lanthanum palladium zinc oxide (La2PdZnO6) (R-3), neutral Pd_La defect, 30-atom supercell; sX-LDA; calculated largest gap near EF: 2.224 eV; calculated E_gap (HOMO-LUMO): 2.224 eV; cell spin magnetic moment: 1 μ_B; highest spin moment of any atom: 0.524 μ_B
lead tin sulfide (Pb4SnS5) (C2/m), neutral V_Pb defect (site 1 of 2), 30-atom supercell; r2SCAN0; calculated largest gap near EF: 1.575 eV; calculated E_gap (HOMO-LUMO): 1.575 eV; vs experimental value: undoped Pb0.8Sn0.2S (alloy, Pnma): band gap 1.22 eV (295 K, diffuse reflectance)
scandium indium aluminum nitride (ScIn3Al4N8) (C2); TASK; calculated largest gap near EF: 2.964 eV; calculated E_gap (HOMO-LUMO): 2.964 eV
Ga6PAs3Sb2 (C222), neutral V_Sb defect, 24-atom supercell; HSE06; calculated largest gap near EF: 0.222 eV; calculated E_gap (HOMO-LUMO): 0.000 eV
tetragonal barium peroxide, Be_O defect, 1 of 32 replaced; DD-r2SCANH (remark: doubtful); calculated largest gap near EF: 3.049 eV
Cd2Hg3Se2Te3 (Cm), neutral V_Te defect (next to 4 Cd), 30-atom supercell; CAM-B3LYP; calculated largest gap near EF: 2.538 eV; calculated E_gap (HOMO-LUMO): 2.538 eV
ordered Ge0.5Si0.5O2 (I4_1md), neutral Si_Ge defect, 48-atom supercell; GW (G0W0@PBE); calculated largest gap near EF: 5.658 eV; calculated E_gap (HOMO-LUMO): 5.658 eV
ZnC4H4O4 (C2); RS-DDH; calculated largest gap near EF: 9.277 eV; calculated E_gap (HOMO-LUMO): 9.277 eV
zinc molybdenum oxide (Zn3Mo2O9) (P2_1/m), Hg_Zn defect (site 3 of 3), 1 of 6 replaced; AK13; calculated largest gap near EF: 2.775 eV; calculated E_gap (HOMO-LUMO): 2.775 eV
huntite-type TbAl3B4O12, Cl_O defect (site 1 of 3), 1 of 24 replaced; B3LYP; calculated largest gap near EF: 3.211 eV; calculated E_gap (HOMO-LUMO): 0.000 eV; cell spin magnetic moment: 11 μ_B; highest spin moment of any atom: 5.412 μ_B
InAl3As4 (P-4m2), Ge substituting for As (site 1 of 5), 3.12% Ge; HSE06; calculated largest gap near EF: 0.977 eV; calculated E_gap (HOMO-LUMO): 0.000 eV; highest spin moment of any atom: 0.226 μ_B
Nb-Pt-Sn compound Nb4Pt5Sn5 (I-4); GGA-PBEsol; calculated largest gap near EF: 0.769 eV; calculated E_gap (HOMO-LUMO): 0.769 eV
RbIO3 (Pmn21), F substituting for O (2-fold site), 1 in 24; DD-r2SCANH; calculated largest gap near EF: 3.490 eV; calculated E_gap (HOMO-LUMO): 3.490 eV; cell spin magnetic moment: 1 μ_B; highest spin moment of any atom: 0.168 μ_B; vs experimental value: undoped RbIO3 (R3m): optical gap 4.0 eV (at an unstated temperature)
InGaS3 (P61); LDA; calculated largest gap near EF: 1.938 eV; calculated E_gap (HOMO-LUMO): 1.938 eV; vs experimental value: band gap 2.73 eV (imaging spectroscopic ellipsometry)
BaAg2SnS2Se2 (C2), P_Se defect, 1 of 8 replaced; rMS-RPBEl; calculated largest gap near EF: 0.457 eV; calculated E_gap (HOMO-LUMO): 0.000 eV
calcium scandium cobalt oxide (Ca3ScCoO6) (R-3c), Sn_Co defect, 1 of 4 replaced; PBE0; calculated largest gap near EF: 3.647 eV; calculated E_gap (HOMO-LUMO): 0.000 eV; cell spin magnetic moment: 1 μ_B; highest spin moment of any atom: 0.570 μ_B